| formula | symmetry | system | method | remark | result | experiment |
|---|---|---|---|---|---|---|
| rhombohedral AlYO3(11-20) | #167 | 7.9 Å thin film | PET-OMat-S (machine-learned potential) | - | specific surface energy 1.21 J/m² | - |
| tetragonal Cu2OSe | #115 | neutral native oxygen interstitial (O_i), 32-atom supercell, referenced to the pure elements | DFT (PBE) | - | E_form -0.11 eV | - |
| orthorhombic NbZr2CN2(010) | #44 | 9.0 Å thin film | r2SCAN+rVV10 | - | work function Φ 2.69 eV | - |
| alpha-TiCl3 | #148 | - | r2SCAN meta-GGA | doubtful: the run may have ended in a false, metastable or unconverged electronic or spin state | computed E_g 0.00 eV | - |
| orthorhombic Li4TeSeO8 | #38 | - | PBE+D3(BJ) | doubtful: it includes the strain energy of another functional's geometry | mixing energy relative to Li2SeO4 and Li2TeO4 in the Cmcm structure 8.273 meV atom⁻¹ | - |
| Te | P3121 | - | DFT (PBE) | doubtful: the k-mesh, or the interpolation on it, may be too coarse | a-axis lattice constant 4.617 Å; lattice parameter c 5.964 Å | a = 4.45, c = 5.88 Å (A8) |
| InGa4Al3SbAs7 | Pm | - | PET-OMat-S (machine-learned potential) | - | arithmetic mean of the Voigt and Reuss shear moduli 34.32 GPa; VRH-averaged elastic modulus E 85.86 GPa; highest Γ-point phonon frequency of the simulation cell 352.9 cm⁻¹; mixing energy relative to InGa4Al3As8 and InGa4Al3Sb8 in the Pm structure 19.19 meV atom⁻¹ | - |
| rhombohedral Sc2Li2TeSe3 | #160 | - | DFT (PBEsol) | - | CBM effective mass 1.82 m0 | - |
| orthorhombic Ca6SiGeO2 | #44 | - | r2SCAN+rVV10 | doubtful: it includes the strain energy of another functional's geometry | mixing energy relative to Ca3GeO and Ca3SiO in the Imma structure -0.013 meV atom⁻¹ | - |
| TiTaSi2 | Immm | (100) surface, 5.3 Å film | DFT (PBEsol) | - | N(E) within ~0.2 eV of E_F 0.792 states/eV per atom | - |
| monoclinic GaInPAs | #6 | - | DFT (PBEsol) | - | atomic volume 23.9 Å3/atom | - |
| tetragonal Zn4RbAs3 | #123 | neutral zinc-on-arsenic antisite defect (ZnAs) (4-fold site), supercell of 32 atoms | r2SCAN meta-GGA | - | average nearest-neighbor outward relaxation at the defect site 0.036 Å; displacement d_max of the most displaced host atom 0.151 Å | - |
| Sn3Si5 | R3 | - | r2SCAN meta-GGA | - | N(E) within ~0.4 eV of E_F 0.201 states/eV per atom | - |
| tetragonal TiLuN2 | #123 | - | DFT (PBE) | - | N(E) within ~0.2 eV of E_F 0.304 states/eV per atom; average Fermi velocity 6.103 10⁵ m/s | - |
| rhombohedral HfTiCN | #160 | neutral nitrogen vacancy (VN) (next to 3 Hf and 3 Ti), supercell of 32 atoms | r2SCAN meta-GGA | - | N(E) within ~0.4 eV of E_F 0.256 states/eV per atom | - |
| monoclinic ZnMgO2(010) | #12 | 6.1 Å thin film | DFT (PBE) | - | computed E_g^dir 1.036 eV | ZnMgO2 (alloy, P63mc): band gap 4.5 eV (film) |
| monoclinic Mo2WSe6 | #8 | atomically thin sheet, 1L | PBE+D3(BJ) | - | mean nearest-neighbor separation 2.532 Å; separation of the outermost nuclei along the surface normal 3.363 Å; a-axis lattice constant 3.285 Å; cell parameter along the b axis 17.07 Å | - |
| hexagonal GaTi2(11-20) | #194 | 9.0 Å thin film | LDA (VWN) | - | N(E) within ~0.2 eV of E_F 1.377 states/eV per atom | - |
| Ga2AlAs3 | Cm | neutral Al-on-Ga antisite, 30-atom cell, from the pure elements | rSCAN | doubtful: it includes the strain energy of another functional's geometry | E_form -0.37 eV | - |
| Ga2Al3As5 | R3m | (11-20) surface, 4.1 Å film | PET-MAD-S 1.6+D3(BJ) (machine-learned potential) | - | specific surface energy 0.77 J/m² | - |
| B2 PtAl(110) | #221 | 8.7 Å thin film | DFT (PBE) | - | work function Φ 4.60 eV | - |
| orthorhombic V2TiTaSi8 | #21 | - | r2SCAN meta-GGA | - | E_form -0.43 eV atom⁻¹ | - |
| TaVC2 | R-3m | (11-20) surface, 7.7 Å film | BLYP | - | work function Φ 3.52 eV | - |
| tetragonal Al8Ni2Co4RhPt | #139 | - | DFT (PBE) | - | N(E) within ~0.4 eV of E_F 0.460 states/eV per atom; spin polarization P close to the Fermi level 13.61 %; maximum local spin moment 0.625 Bohr magnetons; mixing energy relative to RhCo2NiAl4 and PtCo2NiAl4 in the P4/mmm structure -2.864 meV atom⁻¹ | - |